First-principles data

- zincblende germanium carbide: HSE06@PBE calculated bandgap energy 2.41 eV
- CaHfSi2 (Amm2), (010) surface, 6.0 Å film: rVV10 density of states at the Fermi level 0.845 states/eV per atom
- ScGaN2 (P3m1), (11-20) surface, 10.1 Å film: PET-OMAD-S+D3(BJ) (machine-learned potential) surface energy γ 1.82 J m⁻²
- HgZnSeTe (R3m): Stillinger-Weber (force field) mean atomic volume 28.2 Å^3/atom
- Janus SnSSe, ultrathin sheet, 4-layer: LDA (remark: doubtful) E$_{vac}$ − E$_{CBM}$ 5.25 eV
- ordered Ge$_{0.5}$Si$_{0.5}$O$_{2}$ (I4$_{1}$md), (110) face, 8.6 Å thick film: PBE0 calculated smallest direct gap 5.709 eV
- TiMo$_{3}$N$_{4}$ (P$\bar{6}$m2), sulfur-for-nitrogen substitution (SN) (next to 3 Mo and 3 Ti), S doping level: 6.25%: r²SCAN density of electronic states g(E) within roughly 0.4 eV on either side of the Fermi level 0.365 states/eV per atom
- BiSbBr6 (C2): HSE06+D3(BJ) calculated smallest direct gap 2.977 eV
- zinc-blende AlAs (F-43m), neutral Al vacancy, 54-atom cell, As-rich: SevenNet-l3i5 (machine-learned potential) defect formation energy 1.15 eV
- 4H-stannic sulfide, ultrathin sheet, 4-layer: PBE+D3(BJ) calculated bandgap energy 1.25 eV; vs lab value: bulk SnS2 (4-layer polytype, P63mc): band gap 2.22 eV (optical absorption)
- IrPd (R$\bar{3}$m), (11$\bar{2}$0) face, 5.4 Å thick film: r²SCAN density of electronic states g(E) within roughly 0.2 eV on either side of the Fermi level 1.444 states/eV per atom
- B20 MnSi (P213), (001) surface, 6.7 Å film: GGA-PBEsol ⟨d$_{NN}$⟩ 2.325 Å, distance between the top and bottom atomic planes of the slab 5.264 Å, min. internuclear distance 2.305 Å
- CaAgPO$_{4}$ (Cmcm), mercury-for-silver substitution (HgAg), 1/4 substitution: PBE0 (remark: doubtful) total spin magnetic moment of the cell 0.250 μB, highest spin magnetic moment among all atomic sites 0.117 μB
- Mg3ZnO4 (R-3m), (11-20) surface, 4.5 Å film: PET-OMAD-S+D3(BJ) (machine-learned potential) surface energy γ 2.69 J m⁻²
- InGa2P3 (Cmc21), (110) surface, 7.8 Å film: PET-OMAD-S (machine-learned potential) surface energy γ 0.71 J m⁻²
- Sb$_{2}$Se$_{2}$Te (R3m), ultrathin sheet, 1L nanosheet: r²SCAN+D3(BJ) (remark: doubtful) valence band maximum below the vacuum level 5.61 eV